Calculated properties

RbPtO6Cl (P312, #149), uniaxial strain ∥ [0001]: -1%
functional: DFT (PBEsol)
remark: without LO-TO splitting
highest Γ-point phonon frequency: 727 1/cm

intermetallic Hf2W3 (R-3m, #166)
functional: r2SCAN meta-GGA
remark: without LO-TO splitting
highest Γ-point phonon frequency: 184 1/cm

lithium niobate-type MgTiO3, +1% isotropic strain within the (10-10) plane
functional: r2SCAN meta-GGA
remark: without LO-TO splitting
highest Γ-point phonon frequency: 790 1/cm
experiment: unstrained MgTiO3 (R-3): highest zone-centre phonon 714 cm⁻¹ (powder, 293 K, Raman spectroscopy)

La2Au4Zn2GaSn (C222)
functional: DFT (PBEsol)
remark: without LO-TO splitting
highest Γ-point phonon frequency: 193 1/cm